Calculated properties

Calculations on rhombohedral O9Sr3W2 in #167 with r2SCAN yield an E_f of -2.87 eV per atom. Calculations on orthorhombic GaLuPt in #62 with r2SCAN yield an E_f of -1.18 eV per atom. Calculations on Ba2Pd4In3Bi in P-4m2 with r2SCAN yield an E_f of -0.68 eV per atom. With r2SCAN, we obtain for orthorhombic N3Na2Re in #36 an E_f of -0.41 eV per atom. Calculations on rhombohedral Nd3NpS8Tl3 in #166 with r2SCAN+rVV10 yield an E_f of -1.70 eV per atom. Calculations on orthorhombic FeIn2O8Pu in #65 with r2SCAN+U yield an E_f of -2.00 eV per atom. With r2SCAN, we obtain for monoclinic CaCoY in #12 an E_f of 0.02 eV per atom. Calculations on orthorhombic BaGa3Mg5 in #63 with r2SCAN yield an E_f of -0.26 eV per atom. With r2SCAN, we obtain for rhombohedral AuCuNi2Zn4 in #166 an E_f of -0.17 eV per atom. Calculations on orthorhombic As3Na2 in #69 with r2SCAN yield an E_f of -0.40 eV per atom. With r2SCAN, we obtain for monoclinic CoFeSi2 in #8 an E_f of -0.29 eV per atom. With r2SCAN, we obtain for Y6Mg2ON in Fm-3m an E_f of -1.08 eV per atom. Calculations on monoclinic Al2Na2STe3 in #5 with r2SCAN+rVV10 yield an E_f of -0.95 eV per atom. Calculations on cubic Br6CaCs2Ge in #225 with r2SCAN+rVV10 yield an E_f of -1.72 eV per atom. With r2SCAN, we obtain for orthorhombic BaLaMnS4 in #63 an E_f of -1.89 eV per atom. With r2SCAN, we obtain for cubic Co2FeSi in #225 an E_f of -0.42 eV per atom. Experimentally, it has a formation enthalpy of -154 kJ/mol, or -0.398 eV/atom (powder, 298 K, high-temperature direct synthesis calorimetry).